| Crystal | Symmetry | System | Method | Mean atomic volume [A^3/atom] | measured |
|---|---|---|---|---|---|
| Mg2CdZn2Te5 | R3m | - | LDA | 30.4 | - |
| Ga3P2As | I-4m2 | -1% biaxial strain in the (001) plane | GFN1-xTB (tight binding) | 22.7 | - |
| TaN | P-62m | at 2 GPa | vdW-DF3-opt2 | 11.3 | TaN (P-62m) at ambient pressure: volume = 11.34 Å³/atom (diffraction) |
| GaAl4P4N | P1 | - | PBEsol | 17.9 | - |